First-principles data

FeCo3Ni (space group P21/m) | HSE06 | calculated band-gap energy 0.00 eV
NbMoCr3C2 (space group Cm), -1% [001] uniaxial strain | HSE06 | calculated band-gap energy 0.00 eV
RaBi2O6 (space group P-31m), on the lattice of RaSb2O6 | r2SCANh | calculated band-gap energy 3.20 eV
C18H10I2O2S2 (space group P21/c) | r2SCAN+D3(BJ) | calculated band-gap energy 1.32 eV
HgMoF6 (space group P63/mmc) | PBEsol | calculated band-gap energy 0.59 eV
Rb4HfS4 (space group I-42m) | LC-ωPBE | calculated band-gap energy 8.14 eV
C6H4ClNO (space group P21) | HSE06+D3(BJ) | calculated band-gap energy 2.13 eV
Ba2ZnBi2 (space group Ibam), under uniaxial strain of +2.4% in the [010] direction, other dimensions fixed | PBEsol (remark: doubtful: the gap is so narrow that the bands may be crossed or inverted) | calculated band-gap energy 0.14 eV
FeSi4O4 (space group Cmmm) | v2-sregTM | calculated band-gap energy 0.00 eV
NbFeBC (space group P4/nmm) | LDA | calculated band-gap energy 0.00 eV
ZnGeIn2O5 (space group P3m1) | LDA | calculated band-gap energy 0.43 eV
MnNiS2O8 (space group P-3m1) | PBEsol+U | calculated band-gap energy 3.23 eV
Se3S (space group C2), C2 ordered phase, 50% dissimilar pairs | HSE06+D3 | calculated band-gap energy 2.33 eV
LuCrB4 (space group Cmmm), same cell size and shape as ScCrB4 | PBEsol | calculated band-gap energy 0.00 eV
ScCrW4 (space group Cm), 1.5 GPa | HSE12 | calculated band-gap energy 0.00 eV
BaSr2CaSb2O (space group I4mm) | SCAN | calculated band-gap energy 1.23 eV
C10H12O8 (space group P-1), 3 GPa | HSE06+D3(BJ) | calculated band-gap energy 4.54 eV
MnPb4 (space group Fmmm), +2% biaxial strain in (001), no Poisson relaxation | PBEsol+DMFT (remark: not the ground state) | calculated band-gap energy 0.00 eV
GaSbSe (space group Cm) | HSE06 | calculated band-gap energy 1.80 eV
Ta2RuCo (space group P4/mmm), at 8 GPa | SCAN | calculated band-gap energy 0.00 eV
ordered ZnSnAs1.5P0.5 (space group C2) | GW (G0W0@HSE06) | calculated band-gap energy 1.07 eV
ZnCN2 (space group R-3m) | B3PW91 | calculated band-gap energy 3.73 eV; vs observed: ZnCN2 (I-42d): band gap 4.32 eV (indirect gap)
Ag7Ga (space group Fmmm) | rMS-RPBEl | calculated band-gap energy 0.00 eV
RbAgHgS2 (space group I-4m2) | HSE06 | calculated band-gap energy 1.24 eV